Calculated properties

monoclinic In<sub>4</sub>P<sub>6</sub>S<sub>18</sub> (space group P2<sub>1</sub>/c) | optB88-vdW | lattice constant a 6.872 Å | b-axis lattice constant 10.633 Å | c-axis lattice parameter 18.411 Å | lattice angle β 107.52 degrees
wurtzite AlN | BLYP | C33 364 GPa | C44 117 GPa | C66 131 GPa [measured: C33 = 395 GPa (wurtzite), C44 = 118 GPa (hexagonal, single crystal, 298 K), C66 = 131 GPa (single crystal, ultrasonic pulse-echo)]
B20 CoSi (space group P2<sub>1</sub>3) | revTPSS | bulk modulus B 252 GPa [measured: bulk modulus = 207 GPa]
C14 Cr<sub>2</sub>Ti (space group P6<sub>3</sub>/mmc) | vdW-DF3-opt2 | magnetization M 0.00 μB per atom
orthorhombic B<sub>3</sub>NO<sub>10</sub>Pb<sub>3</sub> (space group Pnma) | revPBE+D3 (remark: D3 may have made this false) | mean atomic volume 13.9 A^3/atom [measured: volume = 13.46 Å³/atom (293 K, diffraction)]
2H-MoSe<sub>2</sub> | HSEsol | bulk modulus B 40 GPa [measured: bulk modulus = 45.7 GPa]
half-Heusler TiNiSn (space group F-43m) | vdW-DF-cx | bulk modulus B 137 GPa [measured: bulk modulus = 124.9 GPa]
C15 ZrMo2 (space group Fd-3m) | r2SCANh | mean atomic volume 18.1 A^3/atom [measured: volume = 18.36 Å³/atom (diffraction)]
L21 GaHfNi<sub>2</sub> | revTPSS | mean atomic volume 13.4 A^3/atom [measured: volume = 13.81 Å³/atom (diffraction)]
tetragonal As<sub>2</sub>Fe<sub>2</sub>Sr (space group I4/mmm) | revTPSS | mean atomic volume 18.5 A^3/atom [measured: volume = 19.04 Å³/atom (diffraction)]
wurtzite CdS (space group P63mc) | PBE0 | highest Γ-point phonon frequency including LO-TO splitting 299 cm⁻¹ [measured: zone-centre LO phonon = 38 meV, or 306 cm⁻¹ (approximate value)]
monoclinic CeClMoO<sub>4</sub> (space group Pc) | vdW-DF3-opt2 | lattice constant a 9.606 Å | b-axis lattice constant 5.848 Å | c-axis lattice parameter 7.578 Å | lattice angle β 90.12 degrees
BaY2CuO5 (space group Pnma), on the r2SCAN+D3 structure | HSE06 (remark: on the structure from r²SCAN+D3) | high-frequency dielectric constant ε<sub>∞</sub> 4.19
almandine garnet Al<sub>2</sub>Fe<sub>3</sub>O<sub>12</sub>Si<sub>3</sub> | vdW-DF3-opt2 | m<sub>spin</sub>(Fe) 3.45 μ_B
orthorhombic Ag<sub>2</sub>O<sub>2</sub>Pd (space group Immm) | r2SCAN+D4 | mean atomic volume 13.4 A^3/atom [measured: volume = 13.56 Å³/atom (diffraction)]
KTP-type AsKO<sub>5</sub>Ti | LDA (remark: of the electrons alone, at long wavelengths) | refractive index n 1.96 | birefringence Δn 0.140 [measured: size of the birefringence = 0.0863 (at 1064 nm)]
perovskite GdMnO<sub>3</sub> | vdW-DF3-opt2 | mean atomic volume 11.4 A^3/atom [measured: volume = 11.59 Å³/atom (diffraction)]
monoclinic KP<sub>3</sub>Si<sub>2</sub> (space group C2/c) | r2SCAN | lattice constant a 10.172 Å | b-axis lattice constant 10.172 Å | c-axis lattice parameter 21.117 Å | lattice angle β 96.92 degrees
monoclinic BrInSb<sub>2</sub>Se<sub>4</sub> (space group C2/m) | vdW-DF2 | E<sub>form</sub> -0.40 eV/atom
scheelite O<sub>4</sub>SrW (space group I4<sub>1</sub>/a) | revPBE+D3 | lattice constant a 5.455 Å | c-axis lattice parameter 12.045 Å [measured: a = 5.4, c = 11.9 Å (tetragonal)]
B1 HK | revTPSS | E<sub>form</sub> -0.26 eV/atom [measured: formation enthalpy = -57.82 kJ/mol, or -0.2996 eV/atom (B1, 298 K)]
orthorhombic BaCoF<sub>4</sub> (space group Cmc2<sub>1</sub>) | HSEsol | computed E<sub>g</sub>^dir 4.88 eV
perovskite LaO<sub>3</sub>Rh | r2SCAN+D4 | lattice constant a 5.731 Å | b-axis lattice constant 7.885 Å | c-axis lattice parameter 5.504 Å [measured: a = 3.94 Å (perovskite type, on the paper's own axes)]
zinc-blende BeSe, at the r²SCAN equilibrium geometry | PBE0 | computed E<sub>g</sub>^dir 6.06 eV [measured: smallest direct gap = 5.5 eV (zincblende, direct gap at zone centre)]
bcc Nb | LAK | C33 226 GPa | C44 14.2 GPa | C66 14.2 GPa [measured: C44 = 28.73 GPa (bcc, single crystal, 300 K, adiabatic)]
B1 ClNa | HSE06 | mean atomic volume 22.6 A^3/atom [measured: volume = 21.99 Å³/atom (293 K, diffraction)]
monoclinic H<sub>3</sub>LiO<sub>6</sub>Se<sub>2</sub> (space group Pc), at the r²SCAN equilibrium geometry | G0W0 from HSE06 | computed E<sub>g</sub>^dir 7.78 eV [measured: optical gap = 4.9 eV (single crystal, 298 K, approximate value, optical absorption edge)]
CCr<sub>2</sub>Ge MAX phase | optB86b-vdW | C33 345 GPa | C44 103 GPa | C66 79.4 GPa
triclinic B<sub>4</sub>K<sub>2</sub>O<sub>7</sub> (space group P-1) | MS2 | computed E<sub>gap</sub> 5.27 eV
hexagonal In<sub>3</sub>Lu<sub>5</sub> (space group P6<sub>3</sub>/mcm) | r2SCAN+D4 | E<sub>form</sub> -0.45 eV/atom
B2 RuSc | r2SCAN | mean atomic volume 16.3 A^3/atom [measured: volume = 16.43 Å³/atom (diffraction)]
perovskite F<sub>3</sub>KMg (space group Pm-3m) | HSEsol | highest Γ-point phonon frequency including LO-TO splitting 572 cm⁻¹